First-principles data

Within r2SCAN meta-GGA, monoclinic Ag2VPO6 (space group C2/m) (+1% (010) biaxial strain) (remark: without LO-TO splitting) is found to have a highest-frequency Γ mode without LO–TO splitting of 1058 cm-1.
Within r2SCAN meta-GGA, tetragonal CaCo2Si2 (space group I4/mmm) (uniaxial strain ∥ [110]: +3%, transverse dimensions constant) (remark: without LO-TO splitting) is found to have a highest-frequency Γ mode without LO–TO splitting of 384 cm-1.
monoclinic Y2Zr2O7 (space group C2/m) was studied in r2SCAN meta-GGA (remark: without LO-TO splitting), where its highest-frequency Γ mode without LO–TO splitting equals 833 cm-1.
cubic ZrNbAl4 (space group F-43m) was studied in r2SCAN meta-GGA (remark: without LO-TO splitting), where its highest-frequency Γ mode without LO–TO splitting equals 524 cm-1.
hexagonal ZrS2 (space group P63mc) was studied in rev-vdW-DF2 (remark: without LO-TO splitting), where its highest-frequency Γ mode without LO–TO splitting equals 340 cm-1. In the lab, ZrS2 (P-3m1) shows a highest zone-centre phonon of 335 cm⁻¹ (Raman at room temperature).
Within HSE06 hybrid DFT, tetragonal NaAgCdGeSe4 (space group I-4) (uniaxial [100] strain of +1%) (remark: without LO-TO splitting) is found to have a highest-frequency Γ mode without LO–TO splitting of 280 cm-1.
monoclinic Pb6S5 (space group C2/m) (-1% (001) biaxial strain) was studied in DFT (PBEsol) (remark: without LO-TO splitting), where its highest-frequency Γ mode without LO–TO splitting equals 231 cm-1.
orthorhombic TiCu (space group Pmma) was studied in DFT-LDA (remark: doubtful: it relaxed to a cell whose proportions differ from the given one's by over 8%; without LO-TO splitting), where its highest-frequency Γ mode without LO–TO splitting equals 285 cm-1.
Within r2SCAN meta-GGA, rhombohedral CdGaAsO (space group R3m) (remark: without LO-TO splitting) is found to have a highest-frequency Γ mode without LO–TO splitting of 529 cm-1.
monoclinic Ca2SnGeTe4 (space group P2/m) was studied in SevenNet-l3i5 (machine-learned potential) (remark: without LO-TO splitting), where its highest-frequency Γ mode without LO–TO splitting equals 160 cm-1.
Sc2Ru3Sn (space group P-3m1) was studied in DFT (PBEsol) (remark: without LO-TO splitting), where its highest-frequency Γ mode without LO–TO splitting equals 261 cm-1.
tetragonal Hf2Sn (space group I4/mmm) (fixed Ti2Sn cell) was studied in HSE06 hybrid DFT (remark: without LO-TO splitting), where its highest-frequency Γ mode without LO–TO splitting equals 206 cm-1.
rhombohedral NaBiHf2O6 (space group R3) (uniaxial [11-20] strain of +1%) was studied in DFT (PBEsol) (remark: without LO-TO splitting), where its highest-frequency Γ mode without LO–TO splitting equals 780 cm-1.
tetragonal CuNiSn4 (space group P4/mmm) was studied in HSE06 hybrid DFT (remark: without LO-TO splitting), where its highest-frequency Γ mode without LO–TO splitting equals 169 cm-1.
Within MACE-MPA-0+D3(BJ) (machine-learned potential), cubic RbNa2P (space group Fm-3m) (remark: without LO-TO splitting) is found to have a highest-frequency Γ mode without LO–TO splitting of 176 cm-1.
tetragonal Ga2AlPAs2 (space group I-4m2) was studied in GFN1-xTB (tight binding) (remark: without LO-TO splitting), where its highest-frequency Γ mode without LO–TO splitting equals 352 cm-1.